{"formula": "CaLaZnIn", "sg": "F-43m", "case": "(110) surface, 10.7 Å film", "xc": "r²SCAN", "remark": "doubtful", "N(E) within ~0.2 eV of EF [states/eV per atom]": 0.626}
{"formula": "Zr2FeIn", "case": "(110) film, about 9 Å thick (on the ordered crystal's own axes), with Al for the outermost In", "xc": "r²SCAN", "N(E) within ~0.2 eV of EF [states/eV per atom]": 0.641}
{"formula": "Cu₃PSe₄", "sg": "P4̄3m", "case": "I incorporated on the Se sublattice, 1 in 16", "xc": "PBEsol", "N(E) within ~0.4 eV of EF [states/eV per atom]": 0.397}
{"formula": "Ta₄C₂N", "sg": "R3̄m", "case": "(112̄0)-oriented surface, 7.8 Å film", "xc": "BEEF-vdW", "remark": "doubtful: it includes the strain energy of another functional's geometry", "surface energy γ [J/m^2]": 3.20}
{"formula": "La2Zr2O7", "sg": "Fd-3m", "xc": "HSE06", "calculated largest gap near EF [eV]": 5.600, "calculated HOMO-LUMO gap [eV]": 5.600}
{"formula": "Mg3Nb6O11", "sg": "P-3m1", "case": "Al substituting for Mg (6-fold site), 1 in 6", "xc": "r²SCAN", "cell parameter a [Å]": 6.043, "lattice parameter c [Å]": 7.429, "average bond length at the dopant site (6 nearest neighbors) [Å]": 1.940, "ΔV/V (per-atom volumes) [%]": -0.707}
{"formula": "NaNpCO₅", "sg": "Pmn2₁", "case": "(100)-oriented surface, 4.9 Å film", "xc": "HISS", "net magnetic moment μ [Bohr magnetons per atom]": 0.25}
{"formula": "VAlO₃", "sg": "P2₁/m", "xc": "HSE06", "remark": "not the ground state", "volume per atom [Å³/atom]": 10.8}
{"formula": "TiNi₂Ga", "sg": "P4/mmm", "case": "(110)-oriented surface, 6.4 Å film", "xc": "optPBE-vdW", "remark": "doubtful: it includes the strain energy of another functional's geometry", "surface energy γ [J/m^2]": 1.32}
{"formula": "Hf₂NiZnN", "sg": "P4/nmm", "case": "(100)-oriented surface, 10.2 Å film", "xc": "PBEsol", "N(E) within ~0.2 eV of EF [states/eV per atom]": 0.530}
{"formula": "MgZrPdCu", "sg": "F4̄3m", "xc": "HSE06", "calculated E_gap [eV]": 0.00}
{"formula": "ZrPtIn₂", "sg": "P4/mmm", "xc": "r2SCAN+SOC", "N(E) within ~0.4 eV of EF [states/eV per atom]": 0.427}
{"formula": "Mg₃YCu₃", "sg": "P6₃/m", "xc": "r2SCAN+SOC", "volume per atom [Å³/atom]": 18.5}
{"formula": "Zr₂PtGe₂", "sg": "P4/mbm", "case": "neutral antisite Pt on the Ge sublattice, 30-atom cell, from the pure elements", "xc": "HSE06", "remark": "doubtful: it includes the strain energy of another functional's geometry", "E_f [eV]": -0.72}
{"formula": "Mg₆ZnIn₂", "sg": "P6̄2m", "case": "neutral vacancy on the In sublattice, 27-atom cell", "xc": "HSE06", "N(E) within ~0.4 eV of EF [states/eV per atom]": 0.322}
{"formula": "Ga₇AlN₅P₃", "sg": "P3m1", "case": "O incorporated on the N sublattice (site 5 of 5), 1 in 15", "xc": "HSE06", "N(E) within ~0.4 eV of EF [states/eV per atom]": 0.045}
{"formula": "AuInBi", "sg": "P3m1", "case": "neutral antisite Au on the Bi sublattice (next to 4 Au, 3 Bi and 3 In), 36-atom cell", "xc": "HSE06", "N(E) within ~0.4 eV of EF [states/eV per atom]": 0.341}
{"formula": "NbTi₃O₈", "sg": "Cm", "case": "F incorporated on the O sublattice (site 3 of 8), 1 in 24", "xc": "PBEsol", "energy of substitution [eV]": 0.64}
{"formula": "hexagonal perovskite Ba₅Nb₄O₁₅", "case": "Hf incorporated on the Nb sublattice (3-fold site), 1 in 4", "xc": "PBEsol", "calculated largest gap near EF [eV]": 2.369, "calculated HOMO-LUMO gap [eV]": 0.000, "expt.": "undoped Ba5Nb4O15 (P-3m1): band gap 3.59 eV (powder, UV-vis diffuse reflectance)"}
{"formula": "Co₂Ni₃", "sg": "I4/mmm", "xc": "HSE06", "N(E) within ~0.4 eV of EF [states/eV per atom]": 0.422, "electron spin polarization in an energy window around EF [%]": -51.58, "maximum spin magnetic moment on a single atom [Bohr magnetons]": 2.159}
{"formula": "ordered NbW₂.₅Mo₂.₅", "sg": "C2/m", "case": "neutral vacancy on the W sublattice (next to 6 Mo and 2 W), 36-atom cell, from the pure elements", "xc": "PBEsol", "E_f [eV]": 4.11}
{"formula": "CoVO4", "sg": "C2/m", "case": "(100) surface, 5.5 Å film", "xc": "PET-OMat-S (machine-learned potential)", "surface energy γ [J/m^2]": 0.60}
{"formula": "ordered Sn₀.₆Ge₀.₄", "sg": "I4̄m2", "case": "neutral antisite Ge on the Sn sublattice (site 2 of 3), 30-atom cell, Sn-rich", "xc": "LDA", "remark": "doubtful: it includes the strain energy of another functional's geometry", "E_f [eV]": 0.11}
{"formula": "Au₄In₅Sn₃", "sg": "Fmm2", "case": "neutral vacancy on the In sublattice (site 1 of 3), 24-atom cell", "xc": "SOGGA", "N(E) within ~0.4 eV of EF [states/eV per atom]": 0.350}
{"formula": "Ta₃MoS₆Se₂", "sg": "Imm2", "case": "neutral N at an interstitial site, 24-atom cell", "xc": "HSE06+D3(BJ)", "N(E) within ~0.4 eV of EF [states/eV per atom]": 0.220}
{"formula": "TiTaAlC", "sg": "P6̄m2", "xc": "PBEsol", "N(E) within ~0.4 eV of EF [states/eV per atom]": 0.337}
{"formula": "Ba2Pt6SnGe", "sg": "C2/m", "case": "neutral H interstitial, 30-atom cell, from the pure elements", "xc": "PET-OMat-S (machine-learned potential)", "E_f [eV]": 0.02}
{"formula": "WMoPd4", "sg": "P4/mmm", "case": "(110) surface, 7.7 Å film", "xc": "r2SCAN+SOC", "surface energy γ [J/m^2]": 2.23}
{"formula": "Ca3Ag6Sn4Si2", "sg": "C2/m", "xc": "HSE06", "calculated E_gap [eV]": 0.00}
{"formula": "Li2O", "sg": "Pnma", "case": "Cd substituting for Li (3-fold site), 1 in 32", "xc": "r2SCAN+rVV10", "energy of substitution [eV]": 5.01}
{"formula": "Co3Ag2Cu2", "sg": "R3m", "case": "Ni substituting for Cu (site 2 of 2), 12.5% Ni", "xc": "PBEsol", "N(E) within ~0.4 eV of EF [states/eV per atom]": 0.818, "electron spin polarization in an energy window around EF [%]": -56.76, "total spin magnetic moment of the cell [Bohr magnetons]": 19.86, "maximum spin magnetic moment on a single atom [Bohr magnetons]": 1.726}
{"formula": "GaAlTeSe", "sg": "P3m1", "case": "neutral Al vacancy (site 3 of 4), 48-atom cell", "xc": "r2SCAN+D3(BJ)", "remark": "doubtful", "total spin magnetic moment of the cell [Bohr magnetons]": 0.375, "maximum spin magnetic moment on a single atom [Bohr magnetons]": 0.029}